DFT results

Pt3TeS2Se3 (Cm, No. 8), -2% uniaxial strain along [010] / rVV10 / calculated band gap Eg 0.00 eV
CaBiAsO6 (P312, No. 149), +1% biaxial strain in the (11-20) plane / DFT-HSE06 / calculated band gap Eg 3.23 eV
MoHfFeAl (P4mm, No. 99) / DFT-HSE06 / calculated band gap Eg 0.00 eV
InGaN2 (I-42d, No. 122) / GW (G₀W₀@r2SCAN) / calculated band gap Eg 1.28 eV; vs expt.: In0.5Ga0.5N (alloy, wurtzite, P63mc): band gap = 1.75 eV (film, 295 K, optical absorption)
Ca3SiO (Imma, No. 74) / r2SCAN+rVV10 / calculated band gap Eg 0.29 eV; vs expt.: band gap = 0.87 eV (powder, diffuse reflectance)
KNaMg2Sn4O10F2 (C2/m, No. 12) / DFT-HSE06 / calculated band gap Eg 3.70 eV
BaSrTe2 (P4/mmm, No. 123), +2% uniaxial strain along [001] / DFT-r2SCAN / calculated band gap Eg 2.07 eV
Pd4PtAg4 (I4/mmm, No. 139) / DFT-HSE06 / calculated band gap Eg 0.00 eV
W3Ru (Pm-3n, No. 223), on the lattice of Ta3Ru / DFT-HSE06 / calculated band gap Eg 0.00 eV
Zr2C (R-3m, No. 166) / DFT-HSE06 / calculated band gap Eg 0.00 eV
CuZn6 (Fm-3m, No. 225) / DFT-HSE06 / calculated band gap Eg 0.00 eV
AuGaTe2 (P1, No. 1), -1% biaxial strain in the (001) plane / r2SCAN+D3(BJ) / calculated band gap Eg 0.44 eV